DFT results

Al2Se2ClBr in Pmm2, -1.2% biaxial strain in the (001) plane; DFT-LDA; theoretical lowest direct bandgap 1.290 eV
ordered W0.5Mo0.5Te2, free-standing 2D crystal; DFT (PBE); theoretical lowest direct bandgap 1.071 eV
GeSi2O6 in C222, no. 21, uniaxial strain ∥ [100]: +0.5%; DFT (PBEsol); theoretical lowest direct bandgap 4.646 eV
SnGeSi2O8 in Imm2; DFT (PBEsol); theoretical lowest direct bandgap 2.573 eV
ScZnAlO4 in R3m, no. 160, ε_biax = -1% in the (0001) plane; HSE06+D3(BJ)-ATM; theoretical lowest direct bandgap 5.101 eV
Ga6PAs5 in Cm, no. 8, -2.25% biaxial strain parallel to (001), zero out-of-plane strain; HSE06@PBE; theoretical lowest direct bandgap 1.441 eV
Sr2HfZrO6 in P4/mmm, no. 123; PBE+U; theoretical lowest direct bandgap 3.726 eV
AlSi2TaO8 in I-4m2, no. 119; HSEsol; theoretical lowest direct bandgap 6.140 eV
ZnSnO3 in R3c, no. 161, ε_biax = -3.6% in the (0001) plane; PBE0@PBE; theoretical lowest direct bandgap 3.662 eV; vs measured: unstrained ZnSnO3 (R3c): band gap 3.4 eV
orthorhombic Ba2In2O5, uniaxial strain ∥ [100]: +1%; WC; theoretical lowest direct bandgap 0.993 eV; vs measured: Ba2In2O5 (Ima2): optical gap 2.94 eV (at an unstated temperature, by diffuse reflectance spectroscopy, on a polycrystal)
K2Te3 in Pnma, no. 62, ε_biax = +2.25% in the (001) plane; HSE06 hybrid DFT (remark: doubtful: the k-points may have missed a band edge, or a crossing of bands); theoretical lowest direct bandgap 1.617 eV
InNbO4 in P2/c, no. 13; HSE06@PBE; theoretical lowest direct bandgap 5.368 eV